compound & symmetry & case & experiment & functional & result \\
\hline
4H-Ge & P63/mmc & - & Ge (Fd-3m): volume = 22.64 Å³/atom (298 K, diffraction) & PBE & atomic volume 24.0 Å³/atom \\
2H-tungsten(IV) selenide & P6_3/mmc & +3% strain applied along the [11-20] axis & - & GFN1-xTB (tight binding) & lowest Γ-point phonon frequency excluding acoustic modes (imaginary reported as negative) 21.01 1/cm \\